a calculation of effective masses (r2SCAN on HSE06's structure, without spin-orbit coupling) run on CdLi5O3 (space group P2/m, monoclinic) finished: maximum eigenvalue of the hole effective-mass tensor = 31.73 m₀, energy separation to the next band at the valence band maximum = 2.36 eV, minimum interband spacing to the next-higher band over near-edge electron states = 1.27 eV, minimum splitting between the top two valence bands near the VBM = 2.26 eV, magnitude of the exchange splitting of the conduction band edge = 0.00 eV, energy separation between the VBM and the opposite-spin valence band edge = 0.00 eV
r2SCAN run on Pd2CaH2 (space group Imm2, orthorhombic) finished: ΔE_f = -0.50 eV per atom
r2SCAN, of the electrons alone, at long wavelengths run on VBa2N3 (space group Cmce, orthorhombic) finished: birefringence = 0.131, real part of the refractive index = 2.542
r2SCAN, of the electrons alone, at long wavelengths run on BaGeF6 (space group R-3m) finished: birefringence = 0.026, real part of the refractive index = 1.507
r2SCAN run on MgCN2 (space group P63/mmc, hexagonal) finished: magnetic moment per atom = 0.00 μB per atom
r2SCAN run on PbSb2O6-type CaSb2O6, window: 600 1400 finished: wavenumber of the most intense Raman band in the 600–1400 cm⁻¹ region = 664 cm⁻¹, scattering efficiency S of the strongest band at Raman shifts from 600 to 1400 cm⁻¹ = 273.5 10⁻⁹ per cm and steradian, total Raman scattering efficiency in the 600–1400 cm⁻¹ range (excluding LO modes) = 288.4 10⁻⁹ per cm and steradian, integrated intensity of the strongest Raman peak between 600 and 1400 cm⁻¹ relative to the whole spectrum = 83 %, highest zone-centre vibrational wavenumber excluding the longitudinal-optical (LO) shift = 665 cm⁻¹
r2SCAN run on B19 CuNiTi2 (space group Pmm2, orthorhombic) finished: maximum on-site magnetic moment = 0.38 μB, unsigned degree of spin polarisation at E_F = 59 %
r2SCAN run on HfRbCsCl6 (space group F-43m, cubic) finished: bulk modulus = 13 GPa
r2SCAN run on Al3Zn2Ca (space group P6/mmm, hexagonal) finished: planar-surface α_s = 28 %, plasmonic quality factor −ε_1/ε_2 at 300 nm = 1.28, reflectance R at λ = 300 nm = 70 %, visible light transmittance of a film 10 nm thick = 16 %, reflectance contrast between polarisations at 300 nm = 6 points, intermediate-to-maximum principal plasma frequency ratio = 0.99
r2SCAN run on Li3IrAl2 (space group P4/mmm) finished: magnetic moment per atom = 0.00 μB per atom
r2SCAN with independent particles and HSE06's gap, where absorption reaches 1 per μm run on Nb2Cd2O7 (space group Fd-3m, cubic) (remark: by direct transitions alone, 0.52 eV above the indirect gap) finished: optical absorption edge taken at α = 1 μm⁻¹ = 4.08 eV
r2SCAN run on IrRhSc2 (space group Fm-3m, cubic) finished: mean atomic volume = 16.6 Å³ per atom
r2SCAN+rVV10 run on Rb3BN2 (space group C2/c, monoclinic) finished: mean atomic volume = 21.0 Å³ per atom
r2SCAN+D4 run on SbSeI (space group Pnma, orthorhombic) finished: volumetric mass density = 5.58 g cm⁻³, E_hull (compound itself excluded from the hull) = -37 meV atom⁻¹; vs measured: density 5.88 g/cm³ (298 K, X-ray)
HSE06 run on ZnLi2SiO4 (space group Pmn21, orthorhombic) finished: calculated minimum direct band gap = 5.91 eV
the learned potential PET-MAD, at its own relaxed structure and not DFT's run on Ag4Ba3Ge5 (space group I-4m2, tetragonal) finished: MLIP-relaxed volume = 24.98 Å³ per atom, E_f (MLIP energies, MLIP-relaxed geometries) = -0.222 eV per atom, MLIP energy above competing phases (MLIP-relaxed structures) = 255 meV atom⁻¹
r2SCAN run on IrW2Ta3 (space group P-3m1, trigonal) finished: volumetric mass density = 18.50 g cm⁻³, E_hull (compound itself excluded from the hull) = 50 meV atom⁻¹, E_coh per atom = 8.13 eV per atom, density of states at the Fermi level = 0.37 per eV per atom
r2SCAN run on half-Heusler ZnLiAs (space group F-43m, cubic) finished: volumetric mass density = 4.75 g cm⁻³, E_hull (compound itself excluded from the hull) = -123 meV atom⁻¹, E_coh per atom = 2.60 eV per atom; vs measured: density 4.58 g/cm³ (zincblende)
an optimally tuned hybrid (PBE-based) run on ReTl2NCl4 (space group P4mm, tetragonal) finished: tuned fraction of short-range exact exchange = 19.8 %, ⟨r²⟩ − ⟨r⟩² of the Wannier function used for tuning = 3.90 Å²
r2SCAN+rVV10 run on PtPbF8 (space group R-3, rhombohedral), no spin finished: mean atomic volume = 12.3 Å³ per atom
PBEsol run on Ag2Lu (space group I4/mmm, tetragonal) finished: room-temperature resistivity = 7.5 μΩ-cm
r2SCAN, from the optical spectrum run on BeNiHf2Si2 (space group P-6m2, hexagonal) finished: free-carrier plasma energy = 4.54 eV
PBE0 run on Li2GeO3 (space group Cmc21, orthorhombic) finished: calculated VBM–CBM gap = 6.45 eV; vs measured: optical gap 6.0 eV
Boltzmann equation in PET-OMAD, on a structure that the potential relaxed and DFT didn't run on Ca2AgReO6 (space group P21/c), temperature: 300 finished: relative coherence contribution to the lattice thermal conductivity at 300 K (BTE, machine-learned potential) = 46 %, relative weight of the four-phonon channel in the scattering of phonons that carry heat, from MLIP-based Boltzmann transport at 300 K = 14 %, phonon mean free path at 50% cumulative lattice thermal conductivity at 300 K (BTE, machine-learning potential) = 1.7 nm